[hybrid DFT (HSE06)] GaSe3 in P-1: calculated least direct gap = 2.76 eV, density = 3.87 g/cm³, energy above competing phases = 25 meV/atom
[hybrid DFT (HSE06)] ThSb2O7 in Imma: calculated least direct gap = 3.72 eV, density = 7.19 g/cm³, energy above competing phases = -5 meV/atom
[r²SCAN+rVV10] Sb(BO3)(TeO3) in P21: calculated least direct gap = 3.87 eV
[r²SCAN+U] lithium nickel oxide in Pmmn: calculated least direct gap = 1.04 eV [experimental value: LiNiO2 (R-3m): band gap = 0.4 eV (powder)]
[hybrid DFT (HSE06)] ZnInGaAs2S in Cm: calculated least direct gap = 1.26 eV
[hybrid DFT (HSE06)] Ag2MgAl2Se5 in P21: calculated least direct gap = 2.70 eV
[hybrid DFT (HSE06)] MoO2Cl2 in Cc: calculated least direct gap = 3.34 eV, calculated band gap with spin-orbit coupling = 3.26 eV
[hybrid DFT (HSE06)] Ca3HfAs2F4 in P-3m1: calculated least direct gap = 1.14 eV, calculated band gap with spin-orbit coupling = 0.00 eV